Simulation summary

MACE-MPA-0+D3(BJ) (machine-learned potential) run on Al3AsSb2 (space group P3m1) finished: formation energy per atom = -0.17 eV per atom
r2SCAN run on FeCo3 (space group P4/mmm, tetragonal), substitutional Ni on the Co site (next to 12 Co), 1 in every 24 substituted finished: energy of substitution = 0.11 eV
AM05 run on Al2O3 (space group R3m), (11-20) surface, 4.5 Å film finished: ionization potential (IP) = 6.40 eV
r2SCAN run on YSc2InN4 (space group I4/mmm, tetragonal), neutral vacant Y site, calculated in a cell of 32 atoms finished: total magnetization of the cell = 3 μ_B, highest spin moment of any atom = 0.329 μ_B
optB88-vdW run on alpha-SnSe (space group Pnma), sheet, 1 layer finished: EA = 3.52 eV [experiment: SnSe (orthorhombic (GeS-type, Pnma)): electron affinity = 4.03 eV ((100) face, photoemission plus optical absorption)]
PBE run on AuCuSn2 (space group Pnnm), (001) surface, 8.7 Å film finished: work function Φ = 4.41 eV
LDA run on ordered VSe0.5Te1.5 (space group P3m1, trigonal), neutral vacant Te site (site 3 of 3), calculated in a cell of 24 atoms finished: density of states within about 0.4 eV of the Fermi energy = 0.681 states/eV per atom, spin polarization around the Fermi energy = -7.67 %, total magnetization of the cell = 3.312 μ_B, highest spin moment of any atom = 1.032 μ_B
rev-vdW-DF2 run on PbGeO2 (space group Pc), sheet, 2 layers finished: ionization potential (IP) = 4.73 eV
PBE run on La3LuO6 (space group P3m1, trigonal) finished: computed E_g^dir = 3.947 eV
HSE06 run on copper aluminium ditelluride (CuAlTe2) (space group I-42d, tetragonal), (1 1 0)-oriented surface, film thickness 4.2 Å finished: computed E_g^dir = 2.616 eV [experiment: bulk CuAlTe2 (I-42d): band gap = 2.06 eV]
PBEsol run on HfTi2N3 (space group I4/mmm), (110) surface, 6.5 Å film finished: average nearest-neighbor distance ⟨d_NN⟩ = 2.063 Å, distance between the top and bottom atomic planes of the slab = 4.540 Å, separation of the closest pair of atoms = 1.979 Å
SevenNet-0 (machine-learned potential) run on cubic spinel cadmium indium oxide, neutral vacant O site, 28-atom supercell, referenced to the pure elements finished: E_form = 3.73 eV
PBE run on ordered Sr0.5Ca0.5Mg2 (space group P63mc, hexagonal) finished: crystallographic density D_x = 2.089 g/cm^3, average nearest-neighbor distance ⟨d_NN⟩ = 3.315 Å, lattice parameter along the a axis = 6.366 Å, cell length c = 10.19 Å, Ca–neighbour distance averaged over the 16 closest atoms = 3.746 Å, Sr–neighbour distance averaged over the 16 closest atoms = 3.747 Å
RPBE run on CrB-type CaSi (space group Cmcm), (001) surface, 5.8 Å film finished: work function Φ = 3.38 eV
PBE run on ordered Hf0.25Zr0.25Ti0.5W2 (space group P3m1, trigonal), neutral vacant Ti site (next to 3 Ti, 12 W and 1 Zr), calculated in a cell of 36 atoms finished: density of states within about 0.4 eV of the Fermi energy = 0.736 states/eV per atom
PBEsol run on wurtzite aluminium arsenide finished: formation energy per atom = -0.43 eV per atom [experiment: AlAs (zincblende, F-43m): formation enthalpy = -116.3 kJ/mol (300 K)]
LDA run on α-germanium(II) selenide, neutral Ge-on-Se antisite defect, Se-rich case, periodic cell with 32 atoms (remark: doubtful: it includes the strain energy of another functional's geometry) finished: E_form = 2.39 eV
HSE06 run on Na2CoSnO4 (space group C2/m, monoclinic), substitutional Al on the Co site, 1 in every 4 substituted (remark: doubtful: the moment doesn't fit the electron count, so bands are partly filled on this k-mesh) finished: computed widest DOS gap near the Fermi level E_F = 1.901 eV, computed energy gap between occupied and unoccupied states = 0.000 eV, total magnetization of the cell = 8.25 μ_B, highest spin moment of any atom = 2.539 μ_B
PBEsol run on Mo5As4(1 1 0) surface (space group I4/m, tetragonal), film thickness 6.8 Å finished: γ_surf = 1.29 J/m²
SCAN run on C15 yttrium dialuminide, neutral vacant Y site, calculated in a cell of 24 atoms finished: density of states within about 0.4 eV of the Fermi energy = 0.426 states/eV per atom
PBE run on LuOs3B2 (space group P6/mmm, hexagonal), substitutional Ru on the Os site, 1 in every 18 substituted finished: density of states within about 0.4 eV of the Fermi energy = 0.577 states/eV per atom
PBE run on ordered Mg0.5Hg0.5Br2, atomically thin sheet finished: EA = 4.94 eV
PBE run on Sn5SiGe6 (space group P31m, trigonal), neutral vacant Ge site (site 1 of 3), calculated in a cell of 36 atoms (remark: doubtful) finished: total magnetization of the cell = 0.250 μ_B, highest spin moment of any atom = 0.073 μ_B
rev-vdW-DF2 run on ordered W0.5Mo0.5SeTe (space group Pm, monoclinic), substitutional I on the Se site (site 1 of 4), dopant: I, 25% (remark: doubtful: the average over energy may be far from the value at the Fermi level itself, and can even change the other way) finished: density of states within about 0.4 eV of the Fermi energy = 0.327 states/eV per atom